{"formula": "Pb2SnSe3", "sg": "P-3m1", "case": "at 1 GPa", "xc": "MACE-MPA-0 (machine-learned potential)", "cell volume per atom [Å³/atom]": 29}
{"formula": "CaMg2Sb2", "sg": "P-3m1", "case": "uniaxial [1-100] strain of -1.2%", "experimental value": "unstrained CaMg2Sb2 (P-3m1): volume = 28.51 Å³/atom (diffraction)", "xc": "PBE", "cell volume per atom [Å³/atom]": 29}
{"formula": "stannite-type copper zinc tin sulfide", "case": "uniaxial [001] strain of +0.8%", "experimental value": "unstrained Cu2ZnSnS4 (I-4): volume = 20.02 Å³/atom (293 K, diffraction)", "xc": "r2SCAN", "cell volume per atom [Å³/atom]": 20}
{"formula": "HfZrNi2Sn2", "sg": "R3m", "case": "uniaxial [0001] strain of +2%", "xc": "SCAN", "cell volume per atom [Å³/atom]": 19}
{"formula": "NaAlAsI", "sg": "Fmmm", "xc": "MACE-MPA-0+D3(BJ) (machine-learned potential)", "cell volume per atom [Å³/atom]": 26}
{"formula": "rock-salt CsBr", "sg": "Fm-3m", "xc": "LDA", "cell volume per atom [Å³/atom]": 44}
{"formula": "NaCl-type tin monoselenide", "case": "uniaxial [001] strain of -0.75%", "experimental value": "unstrained SnSe (Fm-3m): volume = 27.27 Å³/atom (diffraction)", "xc": "LDA", "cell volume per atom [Å³/atom]": 26}
{"formula": "MnWCoNi", "sg": "Fmmm", "case": "(001) biaxial strain, ε = +1.5%", "xc": "r2SCAN", "cell volume per atom [Å³/atom]": 12}
{"formula": "MgLuIn3Tl3", "sg": "P-4m2", "xc": "PET-OMat-S (machine-learned potential)", "cell volume per atom [Å³/atom]": 26}
{"formula": "Ti4CoAlN2", "sg": "P-6m2", "xc": "PET-OMAD-S (machine-learned potential)", "cell volume per atom [Å³/atom]": 12}
{"formula": "BaSrHfSnO6", "sg": "Pmmm", "case": "uniaxial [010] strain of +0.8%", "xc": "r²SCAN+SOC", "cell volume per atom [Å³/atom]": 14}
{"formula": "Co3Cu3Sn2", "sg": "Pmm2", "case": "uniaxial [010] strain of -0.75%", "xc": "PBEsol", "cell volume per atom [Å³/atom]": 13}
{"formula": "SiGe", "sg": "P21", "xc": "Tersoff (force field)", "cell volume per atom [Å³/atom]": 21}
{"formula": "WMoN2", "sg": "Pmm2", "xc": "PET-MAD-S 1.6 (machine-learned potential)", "cell volume per atom [Å³/atom]": 10}
{"formula": "CsCl-type YZn", "experimental value": "volume = 22.56 Å³/atom (diffraction)", "xc": "r2SCAN", "cell volume per atom [Å³/atom]": 23}
{"formula": "K2Ge2Cr2O7", "sg": "P1", "xc": "PBE+U", "cell volume per atom [Å³/atom]": 18}
{"formula": "ZrTa2Ge2Si4", "sg": "C2", "xc": "PBE", "cell volume per atom [Å³/atom]": 16}
{"formula": "Ge5SiN8", "sg": "R-3m", "case": "(0001) biaxial strain, ε = +1%", "xc": "PET-OMat-S+D3(BJ) (machine-learned potential)", "cell volume per atom [Å³/atom]": 10}
{"formula": "SrCaF4", "sg": "R-3m", "case": "(0001) biaxial strain, ε = -1.5%", "xc": "PET-OMAD-S (machine-learned potential)", "cell volume per atom [Å³/atom]": 14}
{"formula": "CsRb3Se6", "sg": "Cm", "xc": "PBEsol", "cell volume per atom [Å³/atom]": 33}
{"formula": "Na3Cl2Br", "sg": "I4/mmm", "xc": "PW91", "cell volume per atom [Å³/atom]": 25}
{"formula": "HfSnO4", "sg": "P-4m2", "case": "at 3 GPa", "xc": "PBE", "cell volume per atom [Å³/atom]": 11}
{"formula": "Cd4Se3S", "sg": "P-43m", "xc": "PBE+D3(BJ)+U", "cell volume per atom [Å³/atom]": 28}
{"formula": "HfCoNi2Si4", "sg": "Pm", "case": "uniaxial [100] strain of -0.8%", "xc": "PBE", "cell volume per atom [Å³/atom]": 14}